Calculated properties

[r²SCAN] cubic Nb3Sn: volume = 18.7 Å³/atom [experiment: volume = 18.49 Å³/atom (diffraction)]
[PET-OMAD-S (machine-learned potential)] In3Ga3PSb5 (No. 25): volume = 23.7 Å³/atom
[PET-MAD-S 1.6+D3(BJ) (machine-learned potential)] ZrPt2Se6 (C2/m): volume = 22.4 Å³/atom
[r2SCAN+rVV10] WPtS3Se (No. 156): volume = 19.4 Å³/atom
[r²SCAN] CuScSeTe (R3m): volume = 27.1 Å³/atom
[r2SCAN+D3(BJ)] Pt3NiS8 (R-3m), +0.8% biaxial strain in the (10-10) plane: volume = 19.3 Å³/atom
[HSE06+D3] Sn6H12N3OP (No. 160): volume = 17.3 Å³/atom
[r²SCAN] Mn-Au-Al compound MnAu2Al (No. 47): volume = 16.2 Å³/atom